Rh$_{14}$CuZn (P4/mmm)
functional: r²SCAN
atomic volume: 13.6 A^3/atom

Y$_6$RhZn (I4/mmm)
functional: r²SCAN
atomic volume: 27.5 A^3/atom

MgNbRh2 (Fm-3m)
functional: r²SCAN
atomic volume: 15.3 A^3/atom

Ba$_2$Zn$_4$GaSn$_3$ (P$\bar{4}$m2)
functional: r²SCAN
atomic volume: 24.6 A^3/atom

TlNiRhCl$_6$ (P312)
functional: r2SCAN+U+rVV10
atomic volume: 25.6 A^3/atom

AlTi$_2$VO$_6$ (P1)
functional: r2SCAN+U
atomic volume: 10.0 A^3/atom

Ru$_2$GeSi (P4/mmm)
functional: r²SCAN
atomic volume: 13.0 A^3/atom

Mn17Si2C4 (P21/m)
functional: r²SCAN
atomic volume: 11.3 A^3/atom
expt.: volume = 10.76 Å³/atom (293 K, diffraction)

LaScPt$_2$Ga$_2$ (P$\bar{3}$m1)
functional: r²SCAN
atomic volume: 19.9 A^3/atom

BiHgInS$_4$ (Imma)
functional: r2SCAN+rVV10
atomic volume: 24.9 A^3/atom

Sc$_2$RuGe (P4/mmm)
functional: r²SCAN
atomic volume: 17.4 A^3/atom

Y$_2$MgIr$_2$ (C2/c)
functional: r²SCAN
atomic volume: 21.2 A^3/atom

MgAu$_4$ (I4/m)
functional: r²SCAN
atomic volume: 17.4 A^3/atom

NaMnPaN3 (C2/m)
functional: r²SCAN
atomic volume: 13.2 A^3/atom

RbPdPu$_2$S$_4$ (Cmcm)
functional: r²SCAN
atomic volume: 24.6 A^3/atom

BFeHKO9P2 (P21/c)
functional: r2SCAN+U
atomic volume: 12.1 A^3/atom